Computed values

With vdW-DF3-opt1, we obtain for Ga2RhRu [#123] a density of states within about 0.2 eV of the Fermi level of 0.367 states/eV per atom and a mean Fermi velocity of 5.956 10⁵ m/s.
Calculations on Ga3ZnSi4 [#44] (on the lattice of ZnGa3Al4) with GGA-PBEsol yield a mean distance to the nearest neighbour of 2.603 Å and a mean distance from the Si site to its first shell of neighbours of 2.923 Å.
Calculations on ZnLa2Si [#26] with HSEsol+SOC yield a volume of 26 Å³/atom.
With HISS+SOC, we obtain for ZrTiNi6 [Cmmm] a density of states within about 0.4 eV of the Fermi level of 0.360 states/eV per atom.
With optB86b-vdW, we obtain for rocksalt ScS [#225] (-2.25% uniaxial strain along [001]) (remark: without LO-TO splitting) a highest zone-center phonon frequency of 368 cm-1.
Calculations on Ga2Cu2STe3 [#5] with GGA-PBEsol yield a volume of 24 Å³/atom.
Calculations on Co4WMoAl6 [#139] with GGA-PBEsol yield a density of states within about 0.4 eV of the Fermi level of 0.559 states/eV per atom, a largest spin moment on one atom of 0.000 μB and a spin polarisation near the Fermi level of 7.12 %.
Calculations on ZnBa2SeO6 [#225] (+2.4% biaxial strain in the (001) plane, other dimensions held) with r2SCAN+D3(BJ) yield an energy relative to the unstrained cell of 11.58 meV/atom and a mean in-plane stress, positive in tension of 5.537 GPa.
With r2SCAN meta-GGA, we obtain for WAsO4 [#38] a density of states within about 0.4 eV of the Fermi level of 0.380 states/eV per atom and a highest zone-centre vibration of the computed cell of 966.2 cm⁻¹.
Calculations on Cd5Au [#189] (on the lattice of AuAg5) with GGA-PBEsol yield a resistivity times mean free path, ρλ (along c) of 9.084 10⁻¹⁶ Ω m².
With HSE06 hybrid DFT, we obtain for CaKBr3 [#63] (-2.25% biaxial strain in the (001) plane) a volume of 32 Å³/atom.
Calculations on SnGaSe3 [#162] with DFT-LDA yield a lowest optical phonon at the zone centre (negative if imaginary) of 35.81 cm⁻¹.
With MACE-MPA-0 (machine-learned potential), we obtain for HfAg2Cs2Se3S [#1] a shear modulus (Hill average) of 11.88 GPa, a Young's modulus (Hill average) of 30.04 GPa, a highest zone-centre vibration of the computed cell of 325.1 cm⁻¹, an energy of mixing from Cs2Ag2HfSe4 and Cs2Ag2HfS4 in the C222 structure of 0.558 meV/atom, a Poisson's ratio (Hill average) of 0.264 and a longitudinal speed of sound in a polycrystal of 2.658 km/s.
With HSE06 hybrid DFT, we obtain for SnPb3O6 [#148] (at 6 GPa) a change in volume of -4.329 %.
Calculations on Ca2SeH2 [#139] with HSE06 hybrid DFT yield a calculated smallest direct gap of 3.264 eV.
With GGA-PBEsol, we obtain for WTaSi2As2 [#99] a bulk modulus of 183 GPa.
With r2SCAN+rVV10, we obtain for CoZr2Si2 [#12] a volume of 16 Å³/atom.
Calculations on BiAuCsRb [#40] with HSE06 hybrid DFT yield an elastic Debye temperature of 84.02 K.
Calculations on hexagonal GaP (+0.5% biaxial strain in the (11-20) plane) with r2SCAN meta-GGA yield a volume of 20 Å³/atom. Experiment gives unstrained GaP (F-43m) a volume of 20.24 Å³/atom (diffraction).
With r2SCAN meta-GGA, we obtain for AlGa5N6 [R3] a density of 5.651 g/cm³, a mean distance to the nearest neighbour of 1.923 Å, a lattice constant a of 5.497 Å, a lattice constant c of 15.48 Å and a mean distance from the Ga site to its 4 nearest neighbours of 1.951 Å.
Calculations on Cu2Co [#189] with vdW-DF-cx yield a density of states within about 0.2 eV of the Fermi level of 1.325 states/eV per atom, a spin polarisation near the Fermi level of -72.62 % and a largest spin moment on one atom of 1.512 μB.
With TASK, we obtain for Pd2Ti2GeSi [#160] a hole mass (harmonic mean over directions) of 0.721 m_e.
Calculations on Hf2ZrIr6Pt3 [C2/m] (+1.5% biaxial strain in the (001) plane, other dimensions held) with MS-B86bl yield a density of states within about 0.4 eV of the Fermi level of 0.506 states/eV per atom, an energy relative to the unstrained cell of 14.58 meV/atom and a mean in-plane stress, positive in tension of 9.854 GPa.
Calculations on AlGaCaSe4 [#63] with TM yield a volume of 26 Å³/atom.